Calculated properties

formula  space group  system  functional  remark  result  experiment
InGaS2Se  Cmc2_1  uniaxial strain ε = -2.25% along [010]  LDA  -  energy relative to the unstrained cell 1.419 meV/atom; uniaxial stress, positive in tension -0.952 GPa  -
half-Heusler TiPtGe  F-43m  +1.6% biaxial strain in the (001) plane, other dimensions held  PBEsol  without LO-TO splitting  highest zone-center phonon 236 cm-1  -
AgAlSe2  P-4m2  +1.2% biaxial strain in the (001) plane  r2SCAN  -  energy relative to the unstrained cell 1.414 meV/atom; mean in-plane stress, positive in tension 0.779 GPa  -
ZnO  R3m  uniaxial strain ε = +3% along [0001]  r2SCAN  -  computed band gap 1.12 eV  unstrained ZnO (P63mc): band gap 3.2 eV (300 K)
Na2FeO2  P-3m1  -  PBEsol  not the ground state  magnetic moment 0.93 μB/atom  -
CdSiBi2  I-42d  +2% uniaxial strain along [100]  LDA  without LO-TO splitting  highest zone-center phonon 302 cm-1  -
α-PbO2-type GeO2  Pbcn  -  HSE06  -  computed band gap 4.06 eV  GeO2 (rutile, P42/mnm): band gap 4.68 eV (10 K, optical absorption)
BaCaOTe  P6_3mc  -  HSE06  -  bulk modulus 38 GPa  -
cubic perovskite BaMoO3  Pm-3m  uniaxial strain ε = +1% along [001]  WC  -  density of states within about 0.2 eV of the Fermi level 0.371 states/eV per atom; energy relative to the unstrained cell 0.820 meV/atom; uniaxial stress, positive in tension 2.289 GPa  -
ZrSn3S7Se  P3m1  +2.25% shear deformation between [11-20] and [1-100]  r²SCAN50  -  computed band gap 3.75 eV  -
Mo3CuAl4  P4/mmm  -  PBEsol  -  bulk modulus 175 GPa  -
Cu3Au-type TiPt3  -  uniaxial strain ε = -2% along [111]  r2SCAN  -  density of states within about 0.2 eV of the Fermi level 0.366 states/eV per atom; mean Fermi velocity 2.757 10⁵ m/s; energy relative to the unstrained cell 7.255 meV/atom; uniaxial stress, positive in tension -7.767 GPa  -
MgAg2Cu  I4/mmm  under biaxial strain of +2.4% in the (110) plane  HSE12s  -  computed band gap 0.00 eV  -
SrCaPt3Zn  R3m  P = 20 GPa  HSE06  -  computed band gap 0.00 eV  -
VIr2Zn  P4/mmm  under biaxial strain of -1% in the (001) plane  OFR2  -  volume 13.5 Å³/atom  -
CoCu  Pm-3m  -  r2SCAN  -  density of states within about 0.2 eV of the Fermi level 0.860 states/eV per atom; mean Fermi velocity 3.775 10⁵ m/s; spin polarisation near the Fermi level -66.11 %; largest spin moment on one atom 1.852 μB  -
ScGa6AlN8  P-42m  -  HISS+SOC  -  computed smallest direct gap 4.479 eV  -
WRuNi2  I4/mmm  -  SOGGA  -  density of states within about 0.2 eV of the Fermi level 1.070 states/eV per atom; mean Fermi velocity 2.478 10⁵ m/s  -
Au2ZnSiS2Se2  C2  -  r2SCAN  -  formation energy -0.36 eV/atom  -
W2SeSTe2  P1  -  SCAN  -  hole mass (harmonic mean over directions) 1.178 m_e  -
ordered Zn0.5Hg0.5S  P3m1  -  HSE06  -  formation energy -0.58 eV/atom  -
IrPt4  I4/m  -  r²SCAN+SOC  -  density of states within about 0.4 eV of the Fermi level 1.307 states/eV per atom  -
CsRbInGaO4  I-4  -  HSE06  -  computed band gap 3.91 eV  -
Ti6ZnTe2  P-62m  -  HSE06  -  computed band gap 0.00 eV  -
Sc2GaAlN4  I-4  -  BEEF-vdW  -  electron effective mass 2.19 m_e  -
MgZn2Te3  P3m1  -  HSE06  -  computed smallest direct gap 2.298 eV  -
PbCd3S4  Cm  -  PBEsol  -  shear modulus (Hill average) 12.39 GPa; Young's modulus (Hill average) 33.52 GPa; Poisson's ratio (Hill average) 0.352; longitudinal speed of sound in a polycrystal 3.129 km/s; transverse speed of sound in a polycrystal 1.494 km/s  -
Al7P2AsSb4  R3m  -  HSE06  -  computed band gap 1.05 eV  -
TaAsP  P-1  -  PET-MAD-S 1.6 (machine-learned potential)  -  volume 17.0 Å³/atom  -
Cd5HgSe4Te2  P3m1  -  Stillinger-Weber (force field)  -  lowest optical phonon at the zone centre (negative if imaginary) 27.91 cm⁻¹  -
MgNiO2  Pmmm  -  PBEsol+DMFT  -  largest lasting moment of a d shell in the paramagnet 1.878 μB; largest instantaneous moment of a d shell 1.908 μB  -
Ga3AlN4  I-42m  -4.5% uniaxial strain along [001]  r2SCAN  -  lattice constant a 4.546 Å; lattice constant c 8.534 Å; density 5.502 g/cm³; mean distance to the nearest neighbour 1.905 Å; shortest distance from Al to its first shell of neighbours 1.880 Å; longest distance from Al to its first shell of neighbours 1.880 Å  -